DFT results

Compound; Symmetry; Case; Method; Remark; Result; lab value
Au4Ca4AsP3; Fmm2; -; PET-OMAD-S (machine-learned potential); -; bulk modulus B0 72 GPa; -
NiTi2; I4/mmm; -; DFT (PBEsol); without LO-TO splitting; highest Γ-point phonon frequency 328 cm-1; -
ZrClBr2; Ama2; -; rev-vdW-DF2; doubtful: it includes the strain energy of another functional's geometry; ΔHf -1.75 eV atom⁻¹; -
Al2NbNi; P4/mmm; -; r2SCAN meta-GGA; -; "calculated density 5.950 g/cm3; mean nearest-neighbour (NN) spacing 2.708 Å; lattice parameter a 3.916 Å; c 3.741 Å; average of the 12 shortest interatomic distances from the Ni site 2.728 Å"; -
BaAg2Si2; I4/mmm; -; HSE06 hybrid DFT; -; "C33 118.5 GPa; C44 51.81 GPa; Poisson's ratio (Voigt–Reuss–Hill average) 0.241; polycrystalline P-wave velocity 4.438 km/s; polycrystalline transverse sound velocity 2.593 km/s; θD^el 306.3 K"; -
AlPb3; Pm-3m; -; PET-OMAD-S (machine-learned potential); -; "shear modulus (VRH average) 8.30 GPa; isotropic Young's modulus in the Voigt–Reuss–Hill (VRH) scheme 23.41 GPa; maximum phonon frequency at Γ (simulation cell) 93.66 cm-1; ΔE_mix vs. Fm-3m Pb and Fm-3m Al 166.5 meV per atom; Poisson's ratio (Voigt–Reuss–Hill average) 0.410; polycrystalline P-wave velocity 2.360 km/s"; -
GaBaKO3; C2/m; -; HLE16; -; electron band mass 0.78 m_e; -
SnCuAg; I4mm; -; HSE06 hybrid DFT; -; theoretical band gap 0.00 eV; -
aluminum oxide; C2/m; -; rigid-ion Morse (force field); -; cell volume per atom 8.6 Å3/atom; Al2O3 (R-3c): volume 8.53 Å³/atom (diffraction)
Ba2GaSi3; Pmm2; -; r²SCAN+SOC; -; ΔHf -0.48 eV atom⁻¹; -
CaSrNCl; R-3m; -; PET-OMAD-S+D3(BJ) (machine-learned potential); -; bulk modulus B0 63 GPa; -
RbHI2; I4/mcm; -; DFT (PBEsol); -; bulk modulus B0 10 GPa; -
Ag2MgSiS4; I-42m; -; PET-OMAD-S (machine-learned potential); -; cell volume per atom 21.1 Å3/atom; -
Be2Mg2Se3Te; R3m; +1% uniaxial strain along [1-100]; r2SCAN meta-GGA; -; "c 40.25 Å; calculated density 3.846 g/cm3; mean nearest-neighbour (NN) spacing 2.373 Å; distance from tellurium to the closest atom in its first coordination shell 2.674 Å; maximum first-shell Te–neighbour separation r_max 2.745 Å; mean transverse normal strain -0.262 %"; -
calcium tungsten oxide; I4_1/a; -; HSE06 hybrid DFT; -; theoretical direct band gap 5.830 eV; -
PdLaGe2Si; I4mm; biaxially strained by +1% in the (100) plane; DFT-LDA; -; cell volume per atom 19.0 Å3/atom; -